| formula | space group | system | method | calculated band gap [eV] | observed |
|---|---|---|---|---|---|
| ZrSn2S2Se4 | P-3m1 | - | optB88-vdW | 0.3 | - |
| LHO | C2/m | same cell size and shape as La2Ti2O7 | GW (G0W0 from r²SCAN) | 5.3 | La2Hf2O7 (amorphous): optical gap = 5.43 eV (film, indirect, annealed at 850 C, transmittance Tauc plot) |
| ZrTiCuIn | P4mm | - | HSE06 | 0.0 | - |
| indium(II) telluride | R-3m | - | PBE0 | 1.4 | InTe (tetragonal TlSe-type, I4/mcm): band gap = 0.4 eV (77 K, scanning tunnelling spectroscopy) |
| ordered Ba2SeBr0.5Cl1.5 | Cm | same cell size and shape as Sr4Se2BrCl3 | HSE06 | 3.9 | - |
| CsKSb2SSe3 | P1 | -2.25% biaxial strain in the (001) plane, other dimensions held | PBEsol | 1.4 | - |
| Zr3C2 | R-3m | same cell size and shape as Ta3C2 | HISS+SOC | 0.0 | - |
| V3P | Pm-3n | - | AM05 | 0.0 | - |
| CsKPbF6 | P3m1 | (0001) in-plane biaxial strain of -3% | DD-RSH-CAM | 9.1 | - |
| SrCaZrPbO6 | R3 | uniaxial strain ε = -0.8% along [1-100] | evGW0@PBEsol | 3.9 | - |
| Ga3Al3P5As | P3m1 | - | DD-RSH-CAM | 2.1 | - |
| Ge5C3 | I-42m | - | PBE0 | 1.6 | - |